Computed values

formula & space group & system & theory & result & observed \\
\hline
cubic LaZn & Pm-3m & - & DFT-PBEsol & unit cell dimension a 3.687 Å; theoretical density 6.769 g/cc; mean nearest-neighbour distance 3.193 Å & a = 3.76 Å (diffraction) \\
trigonal Sn4Si4C5Ge3 & P3m1 & -2.4% biaxial strain parallel to (0001) & rev-vdW-DF2 & unit cell dimension a 3.364 Å; c-axis length 27.17 Å; theoretical density 5.395 g/cc; mean nearest-neighbour distance 2.088 Å; distance from tin to the closest atom in its first coordination shell 2.122 Å; d_max from Sn to its first coordination shell 2.439 Å & - \\
monoclinic In7AlP2As6 & Pm & at p = 4 GPa & DFT-PBE & unit cell dimension a 8.412 Å; cell length b 4.201 Å; c-axis length 11.85 Å; theoretical density 5.321 g/cc; mean nearest-neighbour distance 2.533 Å; distance from indium to the closest atom in its first coordination shell 2.524 Å & - \\
monoclinic YInN2 & C2/m & -2% strain applied along the [100] axis & DFT-PBEsol & unit cell dimension a 17.10 Å; cell length b 3.388 Å; c-axis length 5.825 Å; theoretical density 7.200 g/cc; mean nearest-neighbour distance 2.342 Å; distance from yttrium to the closest atom in its first coordination shell 2.341 Å & - \\